{"formula": "P4SY5(100)", "sg": "I4/m, tetragonal", "case": "t_film = 8.8 Å", "xc": "HISS", "DOS near E_F (about ±0.2 eV) [states/eV per atom]": 0.202}
{"formula": "Ba3BiNa3Sb2", "sg": "P-62m, hexagonal", "xc": "DFT (LDA)", "calculated bandgap [eV]": 0.59}
{"formula": "Ba2BiO6Sn", "sg": "Fm-3m, cubic", "case": "neutral tin vacancy (V_Sn), 40-atom cell, chemical potentials of the pure elements", "xc": "DFT-PBEsol", "defect formation energy [eV]": 5.49}
{"formula": "strontium molybdate(001)", "sg": "P21/c, monoclinic", "case": "t_film = 7.0 Å", "xc": "DFT-PBEsol", "E_vac − E_VBM [eV]": 7.27}
{"formula": "ε-InSe", "sg": "P-6m2", "case": "Au substituting for Se (site 1 of 2), 1 in 16", "xc": "HSE06+D3(BJ)", "remark": "doubtful", "calculated largest energy gap near the Fermi level [eV]": 0.881, "total magnetic moment per cell [μ_B]": 0.500, "maximum site-projected spin moment [μ_B]": 0.050, "measured": "undoped InSe (P-6m2): band gap = 1.31 eV (4 K, near-band-edge photoluminescence peak)"}
{"formula": "cubic tin dioxide", "sg": "Pa-3, cubic", "case": "hydrogen on the oxygen site (H_O), site fraction 1/16", "xc": "r²SCAN+D3(BJ)-ATM", "substitution energy [eV]": 4.76}
{"formula": "BeTe2Zn", "sg": "I-42d, tetragonal", "xc": "TASK", "calculated largest energy gap near the Fermi level [eV]": 3.025, "calculated E_gap (HOMO-LUMO) [eV]": 3.025}
{"formula": "FGT", "sg": "P63/mmc, hexagonal", "case": "neutral iron vacancy (V_Fe) (10-fold site), 36-atom cell, chemical potentials of the pure elements", "xc": "rVV10", "defect formation energy [eV]": 0.34}
{"formula": "Al2As5BGa2(11-20)", "sg": "R3m, rhombohedral", "case": "t_film = 3.9 Å", "xc": "DFT-PBEsol", "surface formation energy [J/m2]": 0.52}
{"formula": "Ca9In3O2", "sg": "P-3m1, trigonal", "xc": "DFT-r2SCAN", "unit-cell edge length a [angstrom]": 6.997, "cell parameter along the c axis [angstrom]": 8.557}
{"formula": "ordered CdSe0.8Te0.2", "sg": "I-4, tetragonal", "case": "neutral cadmium vacancy (V_Cd) (next to 4 Se), 30-atom cell, chemical potentials of the pure elements", "xc": "DFT-r2SCAN", "defect formation energy [eV]": 3.79}
{"formula": "Co2PtAl3", "case": "(110) film, about 8 Å thick (on the ordered crystal's own axes), with Ru for the outermost Al", "xc": "DFT-PBEsol", "E_vac − E_F [eV]": 5.26}
{"formula": "ordered HfS1.5Se0.5", "sg": "P21/m, monoclinic", "case": "neutral sulfur vacancy (V_S) (site 2 of 3), cell size N_atoms = 24", "xc": "r²SCAN+D3(BJ)", "remark": "doubtful: the moment doesn't fit the electron count, so bands are partly filled on this k-mesh", "total magnetic moment per cell [μ_B]": 1.768, "maximum site-projected spin moment [μ_B]": 0.204}
{"formula": "EuGeMg2Si", "sg": "Cmcm, orthorhombic", "xc": "DFT-PBEsol", "total magnetic moment per atom [Bohr magnetons per atom]": 1.40}
{"formula": "ZrPtGe", "sg": "P63mc", "case": "Al substituting for Ge, 1 in 12", "xc": "DFT-HSE06", "DOS near E_F (about ±0.4 eV) [states/eV per atom]": 0.096}
{"formula": "Co2MgZr3(110)", "sg": "P4/mmm, tetragonal", "case": "t_film = 4.3 Å", "xc": "DFT-PBEsol", "total magnetic moment per atom [Bohr magnetons per atom]": 0.00}
{"formula": "Mo2Nb(001)", "sg": "I4/mmm, tetragonal", "case": "t_film = 4.8 Å", "xc": "DFT-PBEsol", "E_vac − E_F [eV]": 3.86}
{"formula": "Ca6TiO8", "sg": "Fm-3m", "case": "N substituting for O (5-fold site), 6.25% N", "xc": "DFT-HSE06", "total magnetic moment per cell [μ_B]": 1}
{"formula": "ordered Hf0.75Zr0.25Se0.75Te1.25", "sg": "P3m1, trigonal", "case": "neutral selenium vacancy (V_Se) (site 1 of 3), 48-atom cell, chemical potentials of the pure elements", "xc": "r²SCAN+D3(BJ)", "defect formation energy [eV]": 4.53}
{"formula": "AlN2W", "sg": "P3m1, trigonal", "case": "neutral antisite tungsten on the aluminum sublattice (W_Al) (site 1 of 2), cell size N_atoms = 32", "xc": "DFT-r2SCAN", "average outward displacement of the defect's nearest neighbors [angstrom]": 0.077, "maximum displacement of a host atom from its unrelaxed position [angstrom]": 0.150}
{"formula": "ellisite (AsS3Tl3)", "sg": "R3m, rhombohedral", "xc": "DFT-PBEsol", "highest Γ-point phonon frequency of the simulation cell [cm-1]": 343.0}
{"formula": "Ca2LaAl9", "sg": "C2/m", "xc": "DFT-HSE06", "DOS near E_F (about ±0.4 eV) [states/eV per atom]": 0.366}
{"formula": "Ta3Nb3Co4Cu2", "sg": "I4/mmm", "xc": "DFT-r2SCAN", "DOS near E_F (about ±0.4 eV) [states/eV per atom]": 0.966, "formation energy referenced to the P4/mmm phases of Ta3Co2Cu and Nb3Co2Cu [meV atom⁻¹]": 1.344}
{"formula": "MgPb3S4", "sg": "R-3m", "case": "(11-20) surface, 10.1 Å film", "xc": "DFT-PBEsol", "E_vac − E_VBM [eV]": 4.49}